Simulation summary

- Pt2PdNiSi4 (space group Pm, no. 6), biaxial ε∥ = -1%, (001) plane: PBEsol maximum first-shell Si–neighbour separation r_max 2.678 Å, strain perpendicular to the (001) plane 1.044 %
- Pt4In5Ga3 (space group P-43m): PBEsol (remark: doubtful) electronic density of states near the Fermi level (within about 0.4 eV) 0.355 states/eV per atom
- Ta2W2MoN5 (space group P3m1, no. 156), biaxial ε∥ = +2.4%, (0001) plane: PBEsol average in-plane stress (tensile positive) 15.67 GPa
- In4GaPAs4 (space group I4mm, no. 107): PET-OMAD-S (machine-learned potential) atomic volume 21.4 A^3/atom
- TiMoN2 (space group P-6m2, no. 187), P-6m2 atomic arrangement with 6% mixed pairs: PET-MAD-S 1.6 (machine-learned potential) formation energy from the elements -1.14 eV per atom
- VB (space group Fm-3m, no. 225), [110] axis strained uniaxially by -2.25%: LDA atomic volume 9.2 A^3/atom; vs experiment: unstrained VB (Cmcm): volume 9.43 Å³/atom (diffraction)
- HfCrN2 (space group P-6m2): PBE electronic density of states near the Fermi level (within about 0.2 eV) 0.469 states/eV per atom, Fermi velocity averaged over the Fermi surface 3.015 10⁵ m/s, degree of spin polarisation around EF 33.85 %, maximum site-projected spin moment 1.757 Bohr magnetons
- h-BN (space group P63/mmc): HSE03 calculated min. direct gap 4.605 eV; vs experiment: BN (hexagonal (h-BN), P63/mmc): smallest direct gap 6.4 eV (film, 300 K, photocurrent spectroscopy)